Computed values

BEEF-vdW run on KI in Fm-3m finished: second-order elastic constant C33 = 27.0 GPa, second-order elastic constant C44 = 4.1 GPa, second-order elastic constant C66 = 4.1 GPa [experiment: C44 = 3.73 GPa (NaCl type, single crystal, 298 K, adiabatic)]
revPBE+D3 run on rock-salt RbF in Fm-3m finished: static relative permittivity = 7 [experiment: static permittivity = 5.99 (4.2 K)]
r²SCAN run on brannerite-type V2MgO6 finished: E_form = -2.7 eV per atom [experiment: formation enthalpy = -526.19 kcal/mol (298 K)]
B3LYP run on pyrochlore Ti2Yb2O7 finished: second-order elastic constant C33 = 367 GPa, second-order elastic constant C44 = 98.8 GPa, second-order elastic constant C66 = 98.8 GPa
BLYP run on orthorhombic CaH2 finished: a-axis length = 5.968 Å, b = 3.593 Å, cell length c = 6.832 Å [experiment: a = 5.995, b = 3.598, c = 6.806 Å (293 K, diffraction, on the paper's own axes)]
OFR2 run on cubic TiC finished: a-axis length = 4.318 Å [experiment: a = 4.329 Å (NaCl (B1) type, stoichiometric composition)]
MS2 run on L12 Pd3Y in No. 221 finished: net magnetic moment μ = 0.0 μB/atom
HISS run on alpha-Li2O, r2SCAN-optimized structure finished: calculated bandgap = 7.5 eV [experiment: optical gap = 6.6 eV (optical absorption)]
AM05 run on α-Zn3P2 in No. 137 finished: longitudinal velocity of sound = 5.10 km s⁻¹, shear wave velocity = 2.74 km s⁻¹, Debye temperature = 346 K [experiment: longitudinal speed of sound = 5181 m/s (polycrystal, ultrasonic), transverse speed of sound = 2501 m/s (polycrystal, ultrasonic), Debye temperature = 284 K (300 K)]
r²SCAN run on Cs3As in No. 185 finished: volume per atom = 48 Å3/atom [experiment: volume = 46.77 Å³/atom (293 K, diffraction)]
TASK run on defect chalcopyrite Ga2ZnS4 in No. 82, r2SCAN-optimized structure finished: calculated bandgap = 3.9 eV
r²SCAN+rVV10 run on columbite Nb2CaO6 finished: E_form = -3.2 eV per atom [experiment: formation enthalpy = -2664 kJ/mol, or -3.068 eV/atom (powder, 298.15 K)]
MS2 run on A15 Ti3Ir in Pm-3n finished: site-resolved spin magnetic moment of Ti = 0.28 μB
mBJ run on orthorhombic perovskite ScTbO3, r2SCAN-optimized structure (remark: 4f levels left out) finished: calculated bandgap = 5.5 eV [experiment: ScTbO3 (Pnma): optical gap = 5.61 eV (extrapolated as a direct edge, at an unstated temperature, by spectroscopic ellipsometry, on a film)]
revPBE+D3 run on rock-salt CaO in Fm-3m finished: TO phonon frequency at Γ = 280 cm-1 [experiment: zone-centre TO phonon = 295 cm⁻¹]
HSEsol run on matlockite-type BaClF finished: calculated bandgap = 6.7 eV